First-principles data

Compound, Symmetry, Case, experiment, Functional, Remark, Result
ScInSi2O7, C2, -, -, WC, -, mean atomic volume 12 A^3/atom
Cd8Zn3HgS2Se10, P1, "substitutional arsenic on the selenium site (site 4 of 10), 1 out of 10", -, RPBE, doubtful: it includes the strain energy of another functional's geometry, ΔE_sub 1.8 eV
(1 1 1)-oriented Au surface, Im-3m, slab thickness = 17.8 Å, -, PBEsol, -, density of states within about 0.2 eV of the Fermi energy 0.305 states/eV per atom
YBiO4, I41/amd, "substitutional lead on the yttrium site, 1 out of 4", -, PBEsol, doubtful: it includes the strain energy of another functional's geometry, ΔE_sub 7.2 eV
(10-10)-oriented CoMn surface, R-3m, slab thickness = 4.9 Å, -, MEAM (force field), -, γ_surf 1.8 J/m2
Fe2Co, R32, "neutral Fe-on-Co antisite, 24-atom cell", -, PBEsol, -, density of states within about 0.4 eV of the Fermi energy 1.511 states/eV per atom
Ca3NbO4, Pm-3m, "substitutional sodium on the calcium site, 1 out of 12", -, PBE, doubtful: it includes the strain energy of another functional's geometry, ΔE_sub 1.2 eV
rock-salt SnTe, Fm-3m, "substitutional germanium on the tin site, 1 out of 16", -, MACE-MPA-0 (machine-learned potential), "doubtful: the cells may differ in a second way, such as a distortion that only some of them made, so their differences needn't come from the stated change", ΔE_sub 0.4 eV
Hf4CN3, Pm-3m, -, -, r²SCAN, -, density of states within about 0.4 eV of the Fermi energy 0.238 states/eV per atom
CuPt-ordered InGaSb2, R3m, -, -, PBEsol, -, mean atomic volume 32 A^3/atom
Ca3SiO, Imma, "substitutional indium on the calcium site (10-fold site), 16.7% In-doped", -, PBE+D3(BJ), -, calculated HOMO-LUMO gap 0.000 eV
YSc3InN5, Imm2, -, -, MACE-MPA-0 (machine-learned potential), -, mean atomic volume 12 A^3/atom
In5Ga3Se5S3, P1, -, -, MS2, -, calculated widest band gap in the vicinity of the Fermi level 1.001 eV; calculated HOMO-LUMO gap 1.001 eV
InGaAlN3, P3m1, -, -, PET-OMat-S (machine-learned potential), -, ΔE_f -0.6 eV/atom
(11-20)-oriented YAl2Ge2 surface, P-3m1, slab thickness = 8.5 Å, -, PBEsol, -, mean distance to the closest neighbouring atom 2.610 Å; slab thickness d between the centres of the outermost atoms 6.767 Å; smallest interatomic separation 2.533 Å
Ge, -, "substitutional silicon impurity, 1 out of 32", -, PET-OMat-S (machine-learned potential), -, ΔE_sub 0.1 eV
MgO, -, -, volume 9.34 Å³/atom (diffraction), PBE+D3, -, mean atomic volume 9 A^3/atom
W3Ge2Si4, Fmm2, "(010) surface, 20.8 Å film", -, PBE, -, calculated electronic band gap 0.0 eV
rock-salt TaC, -, "neutral vacant tantalum site, Ta-rich case, periodic cell with 32 atoms", -, PBE, -, E_f 4.0 eV
MoSi2, -, "slab cut parallel to the (001) plane, around 8 angstroms thick, outermost silicon swapped out for germanium", -, PBEsol, -, mean distance to the closest neighbouring atom 2.597 Å; thickness between the outermost atoms 6.622 Å; distance from a substituted site to the nearest host atom in the film 2.651 Å
Cu2Ni3Sn2, C2/m, -, -, MACE-MPA-0 (machine-learned potential), -, ΔE_f 0.1 eV/atom
MgZn3S4, P-43m, -, -, WC, -, ΔE_f -1.0 eV/atom
InAl4P5, R3m, "(11-20) surface, 7.8 Å film", -, PBE, doubtful: it includes the strain energy of another functional's geometry, γ_surf 0.8 J/m2
Mn3Sn, P63/mmc, "(0001) surface, 8.6 Å film", -, PBE, -, mean distance to the closest neighbouring atom 2.562 Å; slab thickness d between the centres of the outermost atoms 7.067 Å; smallest interatomic separation 2.463 Å
rock-salt VO, Fm-3m, -, a = 4.09 Å (rock-salt), PBEsol, -, unit-cell parameter a 4.191 Å
α-GeSe, Pnma, "sheet, 3 layers", "GeSe (Pnma): smallest direct gap 1.52 eV (nanostructure, 4 layers, diffuse reflectance)", HSE06@PBE, -, calculated minimum vertical band gap 1.405 eV
(11-20)-oriented WMoN2 surface, P63/mmc, slab thickness = 4.3 Å, -, PET-OMat-S (machine-learned potential), -, γ_surf 2.3 J/m2
Mo4SSe4Te3, P3m1, "neutral vacant sulfur site, 48-atom simulation cell, with respect to the elemental phases", -, LDA, doubtful: it includes the strain energy of another functional's geometry, E_f 3.9 eV
Cu3Au-type ScPt3, -, -, -, r²SCAN, -, density of states within about 0.4 eV of the Fermi energy 0.570 states/eV per atom
Hf2S2SeTe, Pm, "neutral vacant sulfur site (site 1 of 2), 24-atom simulation cell, with respect to the elemental phases", -, rev-vdW-DF2, -, E_f 4.1 eV
NiAl7, P-1, "neutral vacant aluminum site (next to 11 Al and 1 Ni), 32-atom supercell", -, PBEsol, -, density of states within about 0.4 eV of the Fermi energy 0.432 states/eV per atom
SnSi4Ge5, I-4m2, "neutral antisite tin on the silicon sublattice (site 1 of 2), 30-atom simulation cell, with respect to the elemental phases", -, PBEsol, -, E_f 0.2 eV